Simulation summary

crystal & symmetry & case & lab value & method & remark & result \\
\hline
Lu4 O4 Se4 Zr1 & C2/m, no. 12 & - & - & MACE-MPA-0 (machine-learned potential) & - & lowest zone-center optical phonon frequency (negative if imaginary) 46.52 1/cm \\
N7 Sc5 Y2 & R-3m, no. 166 & - & - & PET-MAD-S 1.6 (machine-learned potential) & - & C$_{44}$ 149.3 GPa; ν$_{VRH}$ 0.170; longitudinal sound speed in the polycrystalline material 8.732 km s⁻¹; polycrystalline transverse sound velocity 5.505 km s⁻¹; Debye temperature from elastic constants 783.1 K \\
Hf1 N6 Ti4 Zr1 & C2/m, no. 12 & - & - & r²SCAN & - & formation energy per atom -1.90 eV atom⁻¹ \\
Mn3 Se2 Te1 & P3m1, no. 156 & - & - & GGA-PBEsol & - & formation energy per atom -0.02 eV atom⁻¹ \\
ordered Mg$_{0.5}$Cd$_{0.5}$S & R3m, no. 160 & +1% biaxial strain in the (0001) plane & - & GGA-PBE & - & average volume per atom 24.8 Å³ per atom \\
Ba2 O6 Ti1 Zr1 & Fm-3m, no. 225 & -0.8% biaxial strain in the (110) plane & - & LDA+U+SOC & - & strain energy 1.983 meV/atom; mean biaxial stress (tension positive) -3.035 GPa \\
Al2 Nb1 O8 Ta1 & Cm, no. 8 & - & - & PET-OMat-S (machine-learned potential) & without LO-TO splitting & top zone-centre optical mode 919 1/cm \\
Ag1 F5 Li4 & C2/m, no. 12 & -0.75% biaxial strain in the (001) plane & - & GGA-PBE & - & strain energy 0.460 meV/atom; mean biaxial stress (tension positive) -0.860 GPa \\
Bi1 Se1 Th1 & P4/nmm, no. 129 & - & - & PBEsol+SOC & doubtful: it includes the strain energy of another functional's geometry & formation energy per atom -1.08 eV atom⁻¹ \\
Bi1 Nb1 O6 Pb2 & P4/mmm, no. 123 & - & - & AM05 & - & DOS near E$_{F}$ (about ±0.2 eV) 0.189 states/eV per atom \\
α-quartz silicon(IV) oxide & - & - & volume = 12.56 Å³/atom (298 K, diffraction) & MACE-MPA-0+D3(BJ) (machine-learned potential) & - & average volume per atom 12.6 Å³ per atom \\
VW2NbS8 & Pmm2 & -0.8% biaxial strain in the (010) plane & - & PBE+D3(BJ) & - & DOS near E$_{F}$ (about ±0.4 eV) 0.335 states/eV per atom; spin polarization around the Fermi energy -10.02 %; maximum atom-resolved spin moment 0.562 Bohr magnetons; strain energy 1.800 meV/atom; mean biaxial stress (tension positive) -2.082 GPa \\
beryllium selenate & I-4, no. 82 & on the lattice of BeSO4 & - & GGA-PBEsol & without LO-TO splitting & top zone-centre optical mode 867 1/cm \\
tritantalum pentanitride & Imm2, no. 44 & -1.5% biaxial strain in the (001) plane & - & HSE06@PBE & - & computed E$_{gap}$ 2.39 eV \\
Mg1 Se7 Zn6 & R3m, no. 160 & - & - & PBE+D3(BJ) & - & hole effective mass (harmonic mean over directions) 0.291 m0 \\
ordered Ta$_{0.5}$Nb$_{0.5}$Co$_{3}$ & P-6m2, no. 187 & +2.4% uniaxial strain along [1-100] & - & GGA-PBEsol & - & strain averaged over the two transverse directions -0.639 % \\
C1 N1 Nb1 Ta1 & Pmm2, no. 25 & - & - & PW91 & - & DOS near E$_{F}$ (about ±0.4 eV) 0.501 states/eV per atom \\
Pb3Sn3STe5 & Pmmm & +1.5% uniaxial strain along [001] & - & GGA-PBE & - & average volume per atom 33.1 Å³ per atom \\
O1 Pb1 S1 & P4/nmm, no. 129 & - & - & DFT-LDA & - & lowest zone-center optical phonon frequency (negative if imaginary) -154.6 1/cm \\
rock-salt titanium(III) nitride & Fm-3m, no. 225 & +2.25% biaxial strain in the (001) plane & - & optB86b-vdW & - & DOS near E$_{F}$ (about ±0.2 eV) 0.448 states/eV per atom; mean Fermi velocity ⟨v$_{F}$⟩ 6.675 10⁵ m/s; strain energy 18.48 meV/atom; mean biaxial stress (tension positive) 13.60 GPa \\
Ca1 O3 Zn2 & P3m1, no. 156 & - & - & SevenNet-0 (machine-learned potential) & - & lowest zone-center optical phonon frequency (negative if imaginary) 35.88 1/cm \\
Nb1 Zr1 & Cmmm, no. 65 & - & - & r²SCAN & - & bulk modulus B$_{0}$ 125 GPa \\
hexagonal Pd$_{2}$Ge & - & +3% biaxial strain in the (0001) plane, other dimensions held & - & r2SCAN+rVV10 & - & computed E$_{gap}$ 0.00 eV \\
Pt2 Sn1 Te6 & P-3m1, no. 164 & -2.4% uniaxial strain along [0001] & - & optB88-vdW & - & average volume per atom 28.4 Å³ per atom \\